Computed values

Q: What does HSE06+D3 give for krypton (Kr) (space group Fm$\bar{3}$m) (4.5 GPa)?
A: The m$_e$* is 0.37 m0.
Experimentally, Kr (solid, Fm-3m) at ambient pressure has an electron mass of 0.5 m_e (from Wannier series of methyl iodide impurity, impurity absorption spectra).

Q: What does DFT (r2SCAN) give for ZrTi$_5$AlAs$_2$ (space group Amm2)?
A: The formation energy from the elements is -0.67 eV atom⁻¹.

Q: What does PBEsol+SOC give for γ-nickel (+1.5% (110) biaxial strain)?
A: The calculated E$_g$ is 0.00 eV.
As measured, unstrained Ni (Fm-3m) has a band gap of 0 eV (a metal, no gap).

Q: What does MACE-MPA-0 (machine-learned potential) give for ordered MgYRh$_2$Sn$_{0.5}$Si$_{1.5}$ (space group P$\bar{1}$) (P$\bar{1}$-type order, 42% pairs of dissimilar atoms)?
A: The volume per atom is 17.8 Å³ per atom.

Task: estimate the MGGAC result for Mg$_2$ZrTaN$_4$ (space group Cmmm).
Answer: N(E) within ~0.4 eV of E$_F$ 0.110 states/eV per atom

Q: What does MACE-MPA-0 (machine-learned potential) give for Pt$_5$InGe (space group P4/mmm)?
A: The formation energy from the elements is -0.40 eV atom⁻¹.

Q: What does DFT (r2SCAN) give for CoPdAu2Sn4 (space group C2/m) (-0.8% biaxial strain in the (100) plane)?
A: The volume per atom is 20.1 Å³ per atom.

Q: What does r²SCAN+rVV10 give for Ni$_2$GaSnAl (space group P2$_1$/m)?
A: The formation energy from the elements is -0.37 eV atom⁻¹.

Task: estimate the optB88-vdW result for Ba$_2$GaNbO$_6$ (space group Fm$\bar{3}$m).
Answer: calculated smallest direct gap 3.412 eV

Q: What does DFT-PBEsol give for ordered Rb$_{0.4}$Na$_{0.6}$Br (space group C2/m) ([001] axis strained uniaxially by +0.5%)?
A: The volume per atom is 31.9 Å³ per atom.

Task: estimate the BEEF-vdW result for Pd$_3$Co$_2$ (space group Cmmm).
Answer: net spin moment 0.95 Bohr magnetons per atom

Task: estimate the OFR2 result for SrPbMo$_2$O$_8$ (space group I$\bar{4}$).
Answer: calculated E$_g$ 2.94 eV

Task: estimate the evGW0@r²SCAN result for Li2HgGeS2Se2 (space group Fmm2) (+1% biaxial strain in the (001) plane).
Answer: calculated E$_g$ 2.60 eV

Q: What does PET-OMat-S (machine-learned potential) give for InZr$_3$C$_2$ (space group P6$_3$/mmc)?
A: The lowest zone-center optical phonon frequency (negative if imaginary) is 42.81 cm^-1.

Task: estimate the DFT (r2SCAN) result for Mg3Y3Au2Cu (space group P-62m) (-1.2% biaxial strain in the (11-20) plane).
Answer: N(E) within ~0.2 eV of E$_F$ 0.716 states/eV per atom, E$_{strain}$ 2.087 meV/atom and direction-averaged in-plane stress σ$_{ip}$ (positive for tension) -1.297 GPa

Task: estimate the HSE03 result for W$_3$Ru$_2$Ni (space group P4/mmm).
Answer: volume per atom 14.1 Å³ per atom

Q: What does MACE-MPA-0 (machine-learned potential) give for WPd$_6$Au$_2$ (space group C2/m) (remark: without LO-TO splitting)?
A: The highest Γ-point phonon frequency is 180 cm^-1.

Task: estimate the r²SCAN+SOC result for PbSnO3 (space group Fd-3m) (at 2 GPa).
Answer: N(E) within ~0.4 eV of E$_F$ 0.583 states/eV per atom

Task: estimate the DFT-PBEsol result for ordered Cd$_{0.5}$Hg$_{0.5}$S$_{0.5}$Se$_{0.5}$ (space group P3m1).
Answer: lowest zone-center optical phonon frequency (negative if imaginary) 28.65 cm^-1

Task: estimate the r²SCAN+D4 result for C$_4$H$_9$NS$_3$ (space group P2$_1$2$_1$2$_1$).
Answer: calculated smallest direct gap 1.867 eV

Q: What does DD-r²SCANH give for Ca$_3$MgZn$_2$N$_2$As$_2$ (space group Pm)?
A: The strong optical absorption onset E$_{onset}$ at 10 μm⁻¹ is 2.739 eV, the R at 589 nm is 27.48 %, the index of refraction at 589 nm is 3.201, the absorption index k at 589 nm is 0.095, the index of refraction at 193 nm is 1.639 and the absorption index k at 193 nm is 1.794.

Q: What does DFT-PBEsol give for Ba$_2$CrNbO$_6$ (space group Fm$\bar{3}$m) ([111] axis strained uniaxially by -1.6%) (remark: not the ground state)?
A: The net spin moment is 0.30 Bohr magnetons per atom.

Task: estimate the hybrid DFT (HSE06) result for CaFe2Si2 (space group I4/mmm) (-2% uniaxial strain along [001]) (remark: doubtful).
Answer: E$_{strain}$ 2.602 meV/atom and σ (uniaxial, tension positive) -2.811 GPa

Q: What does hybrid DFT (HSE06) give for In2PbZnCl6 (space group R-3)?
A: The calculated smallest direct gap is 3.458 eV.